Simulation summary

| Compound | Space group | System | lab value | Functional | Remark | Result |
|---|---|---|---|---|---|---|
| cubic Cd4TeS3 | No. 215 | [111] axis strained by +2.4%, remaining dimensions unchanged | - | PBE+D3(BJ) | - | mean electron effective mass 0.09 electron masses |
| WZrN2 | P63/mmc | on the lattice of WMoN2 | - | DFT-LDA | - | calculated band gap 0.00 eV |
| Ca2TiSiO6 | Fm-3m | +1.5% biaxial strain in the (001) plane | - | r²SCAN | - | density 4.031 g/cm³; mean distance to the nearest neighbour 1.965 Å; shortest distance from O to its first shell of neighbours 1.755 Å; longest distance from O to its first shell of neighbours 1.959 Å; strain normal to the (001) plane -1.014 % |
| α-Ga2O3 | - | -2.4% (0001) biaxial strain | Ga2O3 (corundum, R-3c): highest zone-centre phonon 686.7 cm⁻¹ (film, Raman scattering) | GGA-PBEsol | without LO-TO splitting | highest zone-center phonon frequency 705 cm⁻¹ |
| MnNiAgIn | P4mm | - | - | LAK | not the ground state | net magnetic moment 1.03 μB per atom |
| CaC2-type BaO2 | - | +2% [100] uniaxial strain | - | GGA-PBEsol | - | energy relative to the unstrained cell 1.803 meV/atom; uniaxial stress, positive in tension 1.964 GPa |
| cubic NbN | No. 225 | with the lattice vectors of ZrN | NbN (Fm-3m): bulk modulus 319 GPa (on a polycrystal) | PET-MAD-S 1.6 (machine-learned potential) | - | bulk modulus 211 GPa |
| monoclinic CdSnO3 | No. 12 | - | CdSnO3 (Pnma): band gap 3.0 eV (powder) | HSE06@PBE | - | calculated band gap 2.08 eV |
| rhombohedral CoPt2Cu2 | No. 160 | +1.5% [11-20] uniaxial strain | - | GGA-PBEsol | - | volume 13.0 Å³ per atom |
| Mo2ReS5Se | - | 2D slab, +1.6% in-plane biaxial strain | - | r²SCAN | doubtful | work function 4.29 eV |
| Mn2AuZn | P4/mmm | +2.25% uniaxial strain along [110], other dimensions held | - | WC | not the ground state | net magnetic moment 1.94 μB per atom |
| cubic perovskite SrMnO3 | - | at 4.5 GPa | - | r²SCAN | - | net magnetic moment 0.60 μB per atom |
| beta-GaS | No. 194 | -1.5% (0001) biaxial strain | - | DFT-LDA | - | lowest optical phonon at the zone centre (negative if imaginary) 14.44 cm⁻¹ |
| tetragonal Sc3V3Tl2C2 | No. 115 | -1% (110) biaxial strain | - | GGA-PBE | - | strain normal to the (110) plane 0.673 % |
| orthorhombic TiZr2O6 | No. 71 | - | - | revPBE | doubtful | mean electron effective mass 2.24 electron masses |
| monoclinic Pt2SeTe3 | No. 6 | - | - | GGA-PBEsol | doubtful: it relaxed to a cell whose proportions differ from the given one's by over 8% | density of states within about 0.2 eV of the Fermi level 0.397 states/eV per atom |
| monoclinic SnPbSiO6 | No. 3 | - | - | DFT-LDA | - | density 4.350 g/cm³; mean distance to the nearest neighbour 1.760 Å; lattice constant a 5.527 Å; lattice constant b 6.203 Å; lattice constant c 5.632 Å; β of the conventional cell 117.2 ° |
| orthorhombic K2CuSb | No. 63 | +1% (001) biaxial strain | - | r²SCAN | - | lattice constant a 10.65 Å; lattice constant b 7.975 Å; lattice constant c 6.186 Å; density 3.330 g/cm³; mean distance to the nearest neighbour 3.037 Å; shortest distance from Sb to its first shell of neighbours 2.504 Å |
| Li2CuMn3O8 | R-3m | - | - | r²SCAN | - | net magnetic moment 0.71 μB per atom |
| tetragonal Mg4CuO5 | No. 139 | - | - | PW91 | doubtful: it includes the strain energy of another functional's geometry | formation energy -2.32 eV per atom |
| monoclinic Hf2TaNi2Si3 | No. 8 | -2.4% (001) biaxial strain | - | GGA-PBEsol | - | longest distance from Ta to its first shell of neighbours 3.460 Å; strain normal to the (001) plane 2.094 % |
| zinc-blende SnC | F-43m | - | - | GGA-PBEsol | without LO-TO splitting | highest zone-center phonon frequency 552 cm⁻¹ |
| tetragonal Fe3Pd2 | No. 139 | - | - | PET-OMat-S (machine-learned potential) | - | volume 13.4 Å³ per atom |
| orthorhombic InTaO4 | No. 65 | -2% (100) biaxial strain | - | GGA-PBE | - | energy relative to the unstrained cell 14.15 meV/atom; mean in-plane stress, positive in tension -8.898 GPa |